As measured, CaH2 (Pnma) has a formation enthalpy of -189 kJ/mol (298.15 K). revPBE gives cotunnite-type CaH2 in Pnma an energy of formation of -0.48 eV per atom.

In experiments on HfN (Fm-3m), the formation enthalpy is -88.2 kcal/mol (B1, 298 K). r2SCAN predicts that rock-salt hafnium nitride has an energy of formation of -1.92 eV per atom.

Measurements on Pt2Gd (Fd-3m) find a formation enthalpy of -299.9 kJ/mol (powder, direct synthesis calorimetry). PBEsol predicts that C15 Pt₂Gd has an energy of formation of -1.10 eV per atom.

In the lab, HgTe (F-43m) shows a formation enthalpy of -7.6 kcal/mol (298 K). HSE06 predicts that zinc-blende mercury telluride has an energy of formation of -0.28 eV per atom.

PBE0 gives orthorhombic Lu₇CsS₁₁ in No. 64 an energy of formation of -2.23 eV per atom.

r²SCAN+D4 gives rhombohedral cesium germanium tribromide an energy of formation of -1.23 eV per atom.

Experiment gives FeB (Pnma) a formation enthalpy of -72.8 kJ/mol (orthorhombic, 298 K). LDA predicts that beta-FeB in Pnma has an energy of formation of -0.42 eV per atom.

AM05 predicts that cubic Pt₃Li₂B in No. 212 has an energy of formation of -0.53 eV per atom.

PBEsol gives trigonal ZrSeS in No. 156 an energy of formation of -1.46 eV per atom.

In the lab, NiCl2 (R-3m) shows a formation enthalpy of -305 kJ/mol (trigonal, 298 K). B3LYP gives CdCl2-type nickel(II) chloride (remark: it relaxed far from the starting structure) an energy of formation of -1.19 eV per atom.

In experiments on PtHg2 (P4/mmm), the formation enthalpy is -44.4 kJ/mol, or -0.1534 eV/atom (quoted). AM05 predicts that PtHg2 in P4/mmm has an energy of formation of -0.11 eV per atom.

Experimentally, CsPbI3 (Pnma) has a formation enthalpy of -538.9 kJ/mol (solution calorimetry in DMSO). BEEF-vdW gives δ-CsPbI3 in Pnma an energy of formation of -1.10 eV per atom.

Experiment gives OsP2 (Pnnm) a formation enthalpy of -33 kcal/mol (298 K). revPBE+D3 predicts that marcasite-type osmium diphosphide has an energy of formation of -0.65 eV per atom.

r²SCAN+D4 gives GaInO₃ II an energy of formation of -2.02 eV per atom.

HSE06 gives orthorhombic cesium lead bromide in No. 62 an energy of formation of -1.42 eV per atom.

In experiments on La2O3 (hexagonal, P-3m1), the formation enthalpy is -428.7 kcal/mol (298.15 K). PBE0 gives bixbyite lanthana an energy of formation of -3.57 eV per atom.

rVV10 predicts that orthorhombic ThBa₃Se₇ in No. 44 has an energy of formation of -1.66 eV per atom.

HSEsol predicts that tetragonal diiron arsenide in No. 129 has an energy of formation of -0.10 eV per atom.

When SiP (Cmc21) is measured, the formation enthalpy is -61.9 kJ/mol (298 K). HSE06 gives orthorhombic silicon phosphide in No. 36 an energy of formation of -0.19 eV per atom.

In experiments on CaMg(CO3)2 (R-3), the formation enthalpy is -2326.3 kJ/mol (298.15 K). PET-OMat (a learned potential that was trained on PBE), at its own relaxed structure and not DFT's gives dolomite calcium magnesium carbonate in No. 148 an energy of formation of -2.15 eV per atom.

When LuPO4 (I41/amd) is measured, the formation enthalpy is -1956 kJ/mol (powder, 298.15 K, oxide-melt solution calorimetry). r²SCAN0 predicts that zircon-type LuPO4 in I41/amd has an energy of formation of -3.35 eV per atom.

In experiments on FeSi2 (Cmce), the formation enthalpy is -19.4 kcal/mol (β-lebeauite, 298 K). r²SCAN+D4 predicts that orthorhombic iron disilicide has an energy of formation of -0.33 eV per atom.

Measurements on Mn3Si (Fm-3m) find a formation enthalpy of -137 kJ/mol (298 K). PBE0 predicts that Mn3Si in Fm-3m has an energy of formation of -0.03 eV per atom.

vdW-DF3-opt2 predicts that delafossite AgInO2 in R-3m has an energy of formation of -1.17 eV per atom.